According to VASP (r²SCAN), InP:Hg ([Hg] = 2×10¹⁶ cm⁻³, ε = +0.6%) has an Eb of 61.6 meV, a root-mean-square radius of 1.80 nm and a freezeout temperature of 155 K.
According to r2SCAN meta-GGA, Ni2Ir2Pt in I4/mmm has an average volume per atom of 13 Å3/atom.
Experimentally, CsAuI4O12 (C2) has a band gap of 2.6 eV. According to HSE06 hybrid DFT, CsAuI4O12 in C2, No. 5 has a theoretical bandgap energy of 3.7 eV.
According to r²SCAN+rVV10, ZnHgGeS4 in I-4, No. 82 has a ΔHf of -0.5 eV/atom.
Measurements on SnWO4 (P213) find an optical gap of 2.91 eV (β, powder, microcubes). According to HSE06 hybrid DFT, tin tungstate in P2_13, No. 198 has a theoretical min. direct gap of 4.74 eV.
At the r2SCAN meta-GGA level, potassium iodate in P1, No. 1 shows a hole self-trapping energy of 0.33 eV and a depth of the in-gap state of the self-trapped hole of 1.87 eV.
According to r2SCAN meta-GGA, MoRb3HO4 in I4/mcm, No. 140 has a ΔHf of -1.8 eV/atom.
According to r²SCAN-D4, CHA zeolite SiGeO4 containing 10 –CH2– linkages has an E_bind(H2O) of 48.9 kJ mol⁻¹ and a density (calc.) of 2.04 g/cm^3.